First-principles data

Compound	Symmetry	Case	Functional	Computed smallest valence-to-conduction band gap at the same k-point [eV]	lab value
rhombohedral AlLa<sub>2</sub>O<sub>6</sub>Sc(11-20) surface	#148	8.3 Å film	GGA-PBE	3.706	-
WMoS2Se2	Cm	sheet, 1 layer	GLLB-SC	2.352	WMoS2Se2 (alloy, P63/mmc): optical gap 1.74 eV (nanostructure, UV-Vis absorbance)
alpha-PbO2-type SnO2	Pbcn	(001) surface, 10.5 Å film	HSE06@PBE	2.143	SnO2 (Pbcn): band gap 3.74 eV (film, optical transmission)
orthorhombic Ga<sub>2</sub>InP<sub>3</sub>(100) surface	#44	7.9 Å film	HSE06@PBE	2.101	-
K2PdCl6	Fm-3m	(111) surface, 23.0 Å film	HSE06@PBE	2.443	-
Ga2AlP3	P3m1	(11-20) surface, 3.9 Å film	GGA-PBE	2.108	-
rutile hafnium oxide(001) surface	-	6.4 Å film	HSE06@PBE	5.877	bulk HfO2 (monoclinic, P21/c): smallest direct gap 5.61 eV (powder, 300 K, diffuse reflectance)
zinc selenide	-	slab cut parallel to the (11-20) plane, about 8 Å thick	HSE06	3.099	-
indium(I) iodide	-	slab cut parallel to the (010) plane, about 12 Å thick, with K for the outermost In	HSE06@PBE	1.822	-
monoclinic MoS<sub>6</sub>Se<sub>2</sub>W<sub>3</sub>	#8	-	HSE06	2.073	-
monoclinic BCsSe<sub>3</sub>(001) surface	#14	12.2 Å film	HSE06@PBE	2.562	-
trigonal AlAs<sub>3</sub>GaIn	#156	-	PBE+D3(BJ)	0.210	-